Computed values

r2SCAN+rVV10 predicts that Bi4MgS7 (P-3m1) has a volumetric mass density of 6.06 g/cm³, an energy above the lowest-energy combination of other phases of 44 meV atom⁻¹ and a cohesive energy of 3.41 eV atom⁻¹. r²SCAN gives bixbyite-type samaria a bulk modulus B_0 of 141 GPa. In experiments on it, the bulk modulus is 116 GPa (powder, equation of state). r²SCAN gives Ti7N8 (Fm-3m) a volumetric mass density of 5.01 g/cm³, an energy above the lowest-energy combination of other phases of 27 meV atom⁻¹, a cohesive energy of 6.57 eV atom⁻¹ and a DOS at E_F of 0.33 per eV per atom. r²SCAN predicts that the (0001) surface of VRe4N3 (P-6m2) has a work function of 5.8 eV. r2SCAN+rVV10 gives the (01-1) facet of SbNOF6 (P1) an E_surf of 0.2 J/m2. phonons at Γ and the response to a field (r2SCAN) gives PdBr2 (palladium bromide) (R-3) a static relative permittivity supplied to AMSET of 6.9 and an effective polar optical phonon energy of 19 meV. r²SCAN predicts that Sn3RuS4 (P63mc) has a total magnetic moment per atom of 0.0 Bohr magnetons per atom. HSE06 with independent particles, at long wavelengths predicts that MnAl3Si2As3Se (R3m) (wavelength: 248) has a n(0) (HSE06, IPA) of 2.84 and a HSE06 independent-particle birefringence in the long-wavelength limit of 0.050. r2SCAN+U predicts that Lu9Cr3Sb4O28 (P2) has a shear modulus μ of 104 GPa and a Young's modulus of 263 GPa. r²SCAN gives Zn2SiTe4 (I-4) a total magnetic moment per atom of 0.0 Bohr magnetons per atom. r²SCAN predicts that RbNaAl2(CN2)4 (P21212) has a bulk modulus B_0 of 89 GPa. PBEsol predicts that CrRu3B8 (Pmm2) has a volume of 9 Å³/atom. r²SCAN gives the (0001) facet of Zr3B4N (P-6m2) a work function of 3.9 eV. r²SCAN predicts that cinnabar (mercuric sulfide) has a volumetric mass density of 7.62 g/cm³, an energy above the lowest-energy combination of other phases of -140 meV atom⁻¹ and a cohesive energy of 1.95 eV atom⁻¹. Measurements on HgS (P3121) find a density of 8.1 g/cm³ (alpha, 298 K). Measurements on HgS (F-43m) find a cohesive energy of 95 kcal/mol (four-coordinate structure). r2SCAN+rVV10 gives YMnTe4 (P4/nmm) an energy width ΔE of the transparent range above the lowest plasmon resonance of 0.00 eV, a width of the photon-energy range with indefinite permittivity of 1.66 eV, a chroma C* of 21, a L* colour parameter of 56, an a* value of 17 and a b* (yellowness/blueness) of -12. r²SCAN predicts that ScMgB4 (P6/mmm) has a volume of 10 Å³/atom. isotropic Eliashberg theory in r2SCAN predicts that ScAl2 (P63/mmc) has a r2SCAN superconducting transition temperature from isotropic Eliashberg theory of 0.0 K. As measured, ScAl2 (C15 (Cu2Mg type), Fd-3m) has a superconducting temperature of 1.02 K. r²SCAN gives the (0001) facet of W3C (tritungsten carbide) (R-3c) an E_surf of 3.1 J/m2. spin-polarised G₀W₀@HSE06 (with r2SCAN+U's spin-orbit coupling added) predicts that Mg6VO7 (R-3) (start: HSE06) has a fundamental gap from one-shot GW on top of HSE06 including spin–orbit effects of 4.50 eV, a conduction band edge spin splitting (HSE06+G0W0 with SOC) of 0.00 eV and an energy of the lowest unoccupied d state above the CBM (G0W0 on HSE06, with SOC) of 1.98 eV. r2SCAN+U predicts that Cu3Ti2O6 (C2/m) (remark: the magnetic order is undecided) has a magnetic energy difference ΔE = E_other − E_FM (lowest-energy other order) of 0.0 meV per magnetic atom. r2SCAN+rVV10 gives the (201) facet of Sc2OSe2 (C2/m) an E_surf of 0.6 J/m2. r²SCAN predicts that Fe11Co12B6 (Fm-3m) has a volumetric mass density of 7.94 g/cm³, an energy above the lowest-energy combination of other phases of 151 meV atom⁻¹, a cohesive energy of 5.08 eV atom⁻¹ and a DOS at E_F of 0.90 per eV per atom. r2SCAN+rVV10 predicts that Te3Se (C2) has a volumetric mass density of 5.96 g/cm³, an energy above the lowest-energy combination of other phases of 1 meV atom⁻¹ and a cohesive energy of 2.57 eV atom⁻¹. r²SCAN predicts that ZrNbN2 (P63/mmc) has a degree of current spin polarization (negative when minority-spin dominated) of 0.00 %, a minimum plasma frequency over all directions of 4.58 eV, a plasma frequency maximized over polarization directions of 5.45 eV, a ρ_0λ of 10.0 10⁻¹⁶ Ω m², a resistivity–mean free path product along the most favorable axis of 7.6 10⁻¹⁶ Ω m² and a (ρλ)_max (worst axis) of 11.9 10⁻¹⁶ Ω m².